Simulation summary

When GeSi₇ [No. 215] (-2% [111] uniaxial strain) is calculated with MACE-MPA-0 (machine-learned potential) (remark: without LO-TO splitting), the highest zone-center phonon frequency is 422 cm⁻¹.

We ran r2SCAN on Sc2AlN3 [Immm] (remark: without LO-TO splitting) and found that its highest zone-center phonon frequency is 639 cm⁻¹.

When cubic perovskite CdCsF₃ is calculated with LDA (remark: without LO-TO splitting), the highest zone-center phonon frequency is 422 cm⁻¹.

When ZrTiS4 [P-3m1] is calculated with PBE+D3(BJ) (remark: without LO-TO splitting), the highest zone-center phonon frequency is 368 cm⁻¹.

We ran RPBE on thiospinel Co₃S₄ (remark: without LO-TO splitting) and found that its highest zone-center phonon frequency is 394 cm⁻¹. Experiment gives Co3S4 (cubic thiospinel, Fd-3m) a highest zone-centre phonon of 389 cm⁻¹ (film, Raman spectroscopy).

We ran MACE-MPA-0 (machine-learned potential) on Pb₂SbNbO₆ [No. 25] (remark: without LO-TO splitting) and found that its highest zone-center phonon frequency is 794 cm⁻¹.

When SiTeH₂ [No. 123] is calculated with PBEsol (remark: without LO-TO splitting), the highest zone-center phonon frequency is 1310 cm⁻¹.

When Ti₅Hf₃N₈ [No. 115] is calculated with SevenNet-l3i5 (machine-learned potential) (remark: without LO-TO splitting), the highest zone-center phonon frequency is 576 cm⁻¹.

We ran rigid-ion Morse (force field) on Ti₃Ca₂BaO₉ [No. 65] (remark: without LO-TO splitting) and found that its highest zone-center phonon frequency is 794 cm⁻¹.

We ran PBE on L12 MnPt3 [Pm-3m] (remark: without LO-TO splitting) and found that its highest zone-center phonon frequency is 198 cm⁻¹.

We ran MACE-MPA-0 (machine-learned potential) on Y₂La₄O₉ [No. 146] ((0001) plane strained biaxially by +1%) (remark: without LO-TO splitting) and found that its highest zone-center phonon frequency is 495 cm⁻¹.

We ran GFN1-xTB (tight binding) on B₂NAs [No. 187] (remark: doubtful: it relaxed to a cell whose proportions differ from the given one's by over 8%; without LO-TO splitting) and found that its highest zone-center phonon frequency is 1296 cm⁻¹.

We ran rev-vdW-DF2 on BAs [No. 187] (remark: without LO-TO splitting) and found that its highest zone-center phonon frequency is 822 cm⁻¹. In the lab, BAs (zinc blende, F-43m) shows a highest zone-centre phonon of 698 cm⁻¹ (single crystal, 294 K, Raman spectroscopy).

When HgCd₄S₅ [No. 186] is calculated with PET-OMAD-S (machine-learned potential) (remark: without LO-TO splitting), the highest zone-center phonon frequency is 293 cm⁻¹.

We ran MACE-MPA-0 (machine-learned potential) on MgBaPCl [No. 129] (remark: without LO-TO splitting) and found that its highest zone-center phonon frequency is 337 cm⁻¹.

When Te-I is calculated with PBEsol (remark: without LO-TO splitting), the highest zone-center phonon frequency is 126 cm⁻¹. When it is measured, the highest zone-centre phonon is 141 cm⁻¹ (Raman at room temperature).

We ran PET-OMat-S (machine-learned potential) on Mg₃HgS₂Te₂ [No. 156] (remark: without LO-TO splitting) and found that its highest zone-center phonon frequency is 345 cm⁻¹.

We ran optB88-vdW on 2H-WSe₂ [No. 194] (uniaxial strain ∥ [0001]: -3.6%, transverse dimensions constant) (remark: without LO-TO splitting) and found that its highest zone-center phonon frequency is 299 cm⁻¹. In experiments on unstrained WSe2 (P63/mmc), the highest zone-centre phonon is 310 cm⁻¹ (resonant Raman scattering).

We ran PBE on an ultrathin sheet of GeSe (isotropic in-plane strain of +0.75%) (remark: without LO-TO splitting) and found that its highest zone-center phonon frequency is 233 cm⁻¹.

We ran vdW-DF-cx on MgGeO₂ [No. 129] (remark: without LO-TO splitting) and found that its highest zone-center phonon frequency is 723 cm⁻¹.

When Cd₂Ni₃Co₃C₂ [No. 47] is calculated with MACE-MPA-0 (machine-learned potential) (remark: without LO-TO splitting), the highest zone-center phonon frequency is 484 cm⁻¹.

We ran MACE-MPA-0 (machine-learned potential) on TaZr₂HfO₈ [No. 21] (remark: without LO-TO splitting) and found that its highest zone-center phonon frequency is 609 cm⁻¹.

We ran SevenNet-0 (machine-learned potential) on TiHfSe₄ [No. 7] (remark: without LO-TO splitting) and found that its highest zone-center phonon frequency is 230 cm⁻¹.

We ran PBEsol on TaCr₃CN₃ [No. 156] (+0.8% [0001] uniaxial strain) (remark: without LO-TO splitting) and found that its highest zone-center phonon frequency is 743 cm⁻¹.

We ran PET-OMat-S (machine-learned potential) on Tl₂Sr₂NP [No. 47] (remark: without LO-TO splitting) and found that its highest zone-center phonon frequency is 400 cm⁻¹.

We ran Tersoff (force field) on wurtzite ZnO [P63mc] (-0.5% uniaxial strain along [11-20]) (remark: without LO-TO splitting) and found that its highest zone-center phonon frequency is 670 cm⁻¹. Experimentally, unstrained ZnO (P63mc) has a highest zone-centre phonon of 551.7 cm⁻¹ (single crystal, 10 K, inelastic neutron scattering).

We ran EAM (force field) on FePdNi6 [P4/mmm] (remark: without LO-TO splitting) and found that its highest zone-center phonon frequency is 300 cm⁻¹.

We ran SevenNet-l3i5 (machine-learned potential) on HfTi2C3 [C2/m] (remark: without LO-TO splitting) and found that its highest zone-center phonon frequency is 741 cm⁻¹.

When rock-salt SnP [Fm-3m] (-3% uniaxial strain along [001]) is calculated with vdW-DF2 (remark: without LO-TO splitting), the highest zone-center phonon frequency is 121 cm⁻¹.

When Li₃Cl₂F [No. 139] is calculated with SevenNet-0+D3(BJ) (machine-learned potential) (remark: without LO-TO splitting), the highest zone-center phonon frequency is 485 cm⁻¹.

When ReO3 [P6322] (+1.5% biaxial strain in the (0001) plane) is calculated with MACE-MPA-0 (machine-learned potential) (remark: without LO-TO splitting), the highest zone-center phonon frequency is 810 cm⁻¹.

When Sb₅GaN₄As₂ [No. 157] is calculated with SevenNet-0 (machine-learned potential) (remark: without LO-TO splitting), the highest zone-center phonon frequency is 500 cm⁻¹.